Measurements on RbCl (Fm-3m) find a volume of 35.60 Å³/atom (diffraction).
Task: estimate the r²SCAN result for rubidium chloride [R3m, #160].
Answer: V/N 36.0 A^3/atom

Q: What does r²SCAN give for TaVIr2O8 [Immm, #71] (+1% biaxial strain in the (001) plane)?
A: The V/N is 11.0 A^3/atom.

Task: estimate the PET-OMat-S (machine-learned potential) result for chalcopyrite magnesium silicon nitride (+3% uniaxial strain along [110]).
Answer: V/N 10.9 A^3/atom

Q: What does rVV10 give for yttrium bromide [C2/m, #12]?
A: The V/N is 34.4 A^3/atom.

Q: What does SevenNet-l3i5 (machine-learned potential) give for Sr2TiRuO6 [I4/m, #87] (at 20 GPa)?
A: The V/N is 11.2 A^3/atom.

Q: What does r²SCAN give for CuAl4GaO8 [R3m, #160]?
A: The V/N is 9.4 A^3/atom.

Q: What does r2SCAN+SOC give for Ba3SrSi2S8 [C2, #5]?
A: The V/N is 27.8 A^3/atom.

Q: What does HSE give for Ti2AlN [C2/m, #12]?
A: The V/N is 13.0 A^3/atom.